DFT results

According to LDA, As substituting for S (next to 3 Sn) in TiSnS2Se2 in P3m1 (1 in 8) (remark: doubtful: the moment doesn't fit the electron count, so bands are partly filled on this k-mesh) has a calculated gap between filled and empty levels of 0.000 eV.
According to WC, a Ga-for-Si substitution in wurtzite silicon carbide (1 in every 18 substituted) (remark: doubtful: it includes the strain energy of another functional's geometry) has a substitution energy of 2.67 eV.
At the r²SCAN level, a slab model of the (001) surface of Ni1 Y1 (about 11 Å thick, with silicon in place of the outermost nickel) shows a work function of 3.23 eV.
According to LDA, a sheet of GeIn2Te4 in R3m (1 layer) (remark: doubtful) has a work function of 5.27 eV.
According to LDA, a sheet of SiTe2 in P-3m1 (5 layers) has a density of states within about 0.2 eV of the Fermi level of 0.487 states/eV per atom.
According to BLYP, Hf1 O6 Sr2 Ti1 in P4/mmm, No. 123 (remark: doubtful: it includes the strain energy of another functional's geometry) has a formation energy of -3.46 eV per atom.
According to PET-OMat-S (machine-learned potential), Cu1 Mn2 Sn1(1 0 0) in Ama2, No. 40 (6.4 Å thick layer) has a surface energy of 1.01 J/m².
According to PBEsol, a neutral Tl vacancy in thallium hexafluorosilicate in Fm-3m, No. 225 (calculated in a cell of 36 atoms) has a net spin moment of the cell of 1 μB and a largest spin moment on one atom of 0.343 μB.
According to PBEsol, Cd1 Se1 Te1 Zn1(11-20) in P3m1, No. 156 (6.4 Å thick layer) has a calculated smallest direct gap of 1.857 eV.
According to r²SCAN+D3(BJ), cesium hexafluoroantimonate in R-3, No. 148 has a calculated band gap of 6.22 eV.
According to rev-vdW-DF2, Bi substituting for Si (next to 4 Pd, 2 Pt and 2 Si) in PtPdSi2 in Pmc21 (1 in 16) (remark: doubtful: it includes the strain energy of another functional's geometry) has a substitution energy of 2.30 eV.
At the PBEsol level, Fe1 Mn1 Ni9 Pt1 in P4mm, No. 99 shows a density of states within about 0.4 eV of the Fermi level of 1.143 states/eV per atom, a spin polarisation near the Fermi level of -42.25 % and a largest spin moment on one atom of 3.254 μB.
According to r²SCAN+rVV10+SOC, neutral Al on the Ga site in Al1 Ga1 Nb6 in Pm-3, No. 200 (relative to the pure elements, supercell of 32 atoms) (remark: doubtful: it includes the strain energy of another functional's geometry) has a formation energy of 0.11 eV.
At the revPBE+D3(BJ) level, a neutral Cd vacancy in wurtzite CdTe in P63mc (36-atom cell, Te-rich) (remark: doubtful: it includes the strain energy of another functional's geometry) shows a formation energy of 1.75 eV.
According to LAK, a neutral Ge vacancy (site 2 of 6) in Ge3Si2C in Cm (36-atom cell, from the pure elements) (remark: doubtful: it includes the strain energy of another functional's geometry) has a formation energy of 0.96 eV.
At the PET-OMat-S (machine-learned potential) level, chalcopyrite GaAlP2(1 1 0) (9.6 Å thick layer) shows a surface energy of 0.83 J/m².
According to PBEsol, anatase TiO2 in I41/amd (remark: doubtful: it includes the strain energy of another functional's geometry) has a formation energy of -3.15 eV per atom. Measurements on TiO2 (I41/amd) find a formation enthalpy of -938.7 kJ/mol (298 K, NIST-JANAF thermochemical tables).
According to rev-vdW-DF2, ReSTe in R3m has a density of states within about 0.2 eV of the Fermi level of 0.809 states/eV per atom and a mean Fermi velocity of 2.921 10⁵ m/s.
At the LDA level, tricobalt tetrasulfide in Fd-3m, No. 227 shows a density of states within about 0.4 eV of the Fermi level of 0.670 states/eV per atom.
At the LDA level, Bi substituting for Mo in a sheet of MoTe2 (8.33% Bi) shows a density of states within about 0.4 eV of the Fermi level of 0.382 states/eV per atom.
At the PBE level, Ni1 Si1 V1 in F-43m, No. 216 (remark: doubtful) shows a density of states within about 0.4 eV of the Fermi level of 0.985 states/eV per atom and a spin polarisation near the Fermi level of 66.37 %.
According to MACE-MPA-0 (machine-learned potential), the (110) surface of orthorhombic tridymite (SiO2) in C2221 (13.1 Å film) has a surface energy of 1.69 J/m². Measurements on SiO2 (phase not stated) find a mean surface energy of 0.307 J/m² (silica).
At the RPBE level, Ag2 Y3 in P4/mbm, No. 127 shows a density of states within about 0.2 eV of the Fermi level of 1.451 states/eV per atom.
According to PBEsol, a vanadium-for-Si substitution in O8 Si1 Zr3 in P-43m, No. 215 (1 in every 4 substituted) has a lattice constant a of 5.021 Å, a mean distance from the doped site to its 4 nearest neighbours of 1.826 Å and a change in volume per atom of 0.601 %.
According to PBE, NbC in P63/mmc has a volume of 13.2 Å³ per atom. As measured, NbC (Fm-3m) has a volume of 11.16 Å³/atom (diffraction).
At the HSE06 level, Hf1 O6 Sn1 Sr2(1 0 0) in I4/m, No. 87 (11.3 Å thick layer) shows an electron affinity of 2.62 eV.
At the rev-vdW-DF2 level, alpha-germanium monosulfide shows a mean electron effective mass of 0.26 electron masses.
At the vdW-DF2 level, BC8 tin(1 1 0) (H-terminated 5.6 Å slab) shows an electron affinity of 4.10 eV.
According to PBE, a P-for-Te substitution in a sheet of hafnium ditelluride (1 in every 24 substituted) (remark: doubtful) has a substitution energy of 0.44 eV.
According to LDA, an isolated sheet of Ge1 S2 Sn1 in Pmc21, No. 26 (1-layer-thick film) (remark: doubtful: it includes the strain energy of another functional's geometry) has a formation energy of -0.32 eV per atom.
At the PBE level, a Si-for-N substitution (4-fold site) in Ge2 N3 Na1 in Cmc21, No. 36 (1 in every 18 substituted) shows a net spin moment of the cell of 1 μB and a largest spin moment on one atom of 0.218 μB.
At the PET-OMAD-S (machine-learned potential) level, Mg4SnSi3N8 in R3m shows a shear modulus (Hill average) of 69.06 GPa, a Young's modulus (Hill average) of 178.5 GPa, an elastic constant C11 of 260.8 GPa, an elastic constant C12 of 95.38 GPa, an elastic constant C13 of 70.05 GPa and an elastic constant C33 of 295.8 GPa.